PET-OMat-S (machine-learned potential) predicts that rhombohedral aluminium carbide (-1.6% (0001) biaxial strain) has a volume of 11.3 A^3/atom. Measurements on unstrained Al4C3 (R-3m) find a volume of 11.42 Å³/atom (diffraction).
TPSS gives SnGe2WO8 (space group Cmm2) a density of states N(E) averaged over approximately EF ± 0.4 eV of 0.234 states/eV per atom.
PBE+D3(BJ) predicts that the tantalum molybdenum selenide TaMoSe4 (space group P-3m1) (+0.75% (0001) biaxial strain) (remark: doubtful) has a density of states N(E) averaged over approximately EF ± 0.4 eV of 0.351 states/eV per atom.
HSE06@PBE gives MgZnSiO4 (space group C2/m) (uniaxial strain ∥ [010]: -3%) a calculated band gap of 5.39 eV.
RPBE gives ordered Ga0.5Al0.5Sb (space group P-4m2) a bulk elastic modulus of 44 GPa.
DFT (PBEsol) predicts that the cadmium manganese selenide CdMnSe2 (space group R-3m) (+2.4% (0001) biaxial strain) has an a-axis length of 3.955 angstrom, a lattice parameter c of 18.73 angstrom, a ρ of 6.388 g/cc, a mean distance to the closest neighbouring atom of 2.734 angstrom, a distance from cadmium to the closest atom in its first coordination shell of 2.834 angstrom and a maximum first-shell Cd–neighbour separation r_max of 2.834 angstrom.
r2SCAN meta-GGA predicts that ordered InP0.5Sb0.5 (space group R3m) (remark: doubtful: it includes the strain energy of another functional's geometry) has a ΔHf of -0.26 eV atom⁻¹.
PW91 predicts that hcp cadmium metal (at 1.5 GPa) has a density of states N(E) averaged over approximately EF ± 0.2 eV of 0.217 states/eV per atom and an average vF of 14.26 10⁵ m/s.
r2SCAN meta-GGA gives MgCuAl2 (space group Cmcm) (+2.25% shear strain between [100] and [010]) a density of states N(E) averaged over approximately EF ± 0.2 eV of 0.265 states/eV per atom.
PBE+D3(BJ) gives trigonal tellurium (space group P3121) a volume of 32.1 A^3/atom. When it is measured, the volume is 33.77 Å³/atom (diffraction).
PBE+U predicts that the rubidium copper vanadium oxide Rb2CuV2O7 (space group Cc) has a calculated lowest unoccupied minus highest occupied band energy on the Brillouin-zone sampling grid (can exceed the band gap, 0 if smaller than 0.1 eV) of 0.91 eV.
PBE+D3(BJ) gives InAlAsBi (space group R3m) a softest optical mode frequency at q = 0 (negative if unstable) of 35.18 cm⁻¹.
DFT (PBEsol) predicts that Fe3Pb2 intermetallic (space group R-3m) has a volume of 16.7 A^3/atom.
PET-OMat-S (machine-learned potential) gives AuIn (space group P4/mmm) a volume of 21.4 A^3/atom.
HSEsol gives the hafnium zirconium titanium sulfide HfZrTi2S8 (space group P2/m) (lattice parameters set to HfZrTi2Se8 values) a calculated band gap of 1.32 eV.
DFT-LDA gives ZnIn2P2I2 (space group R3m) a volume of 28.7 A^3/atom.
r2SCAN meta-GGA gives the thallium copper chromium fluoride Tl4CuCrF8 (space group P4/mmm) a net magnetic moment μ of 0.27 μ_B/atom.
DFT (PBE) gives ZrHf2Si2Ge (space group Cmmm) (at 15 GPa) a density of states N(E) averaged over approximately EF ± 0.2 eV of 0.408 states/eV per atom.
SevenNet-l3i5+D3(BJ) (machine-learned potential) predicts that a 2D sheet of zirconium nitride bromide (both in-plane lattice constants changed by -1%) (remark: without LO-TO splitting) has a top zone-centre optical mode of 640 cm⁻¹.
PET-OMAD-S (machine-learned potential) predicts that NbCu intermetallic (space group Pm-3m) (remark: without LO-TO splitting) has a top zone-centre optical mode of 171 cm⁻¹.
optB88-vdW predicts that ordered W0.875Mo0.125 (space group C2/m) has a density of states N(E) averaged over approximately EF ± 0.2 eV of 0.505 states/eV per atom.
PET-OMAD-S (machine-learned potential) gives TaSiC2 (space group R3m) a Voigt–Reuss–Hill shear modulus of 88.40 GPa, a Young's modulus (Voigt–Reuss–Hill average) of 231.9 GPa, an elastic constant C11 of 360.1 GPa, an elastic constant C12 of 110.7 GPa, an elastic constant C13 of 129.8 GPa and an elastic constant C33 of 388.1 GPa.
DFT (PBE) predicts that rock-salt calcium sulphide (space group Fm-3m) (+2.4% (111) biaxial strain) has a static dielectric constant of 13.2. When unstrained CaS (Fm-3m) is measured, the static permittivity is 9.3.
PET-OMAD-S (machine-learned potential) predicts that Cs2Au2Zr2PN3 (space group Fmm2) has a softest optical mode frequency at q = 0 (negative if unstable) of -68.94 cm⁻¹.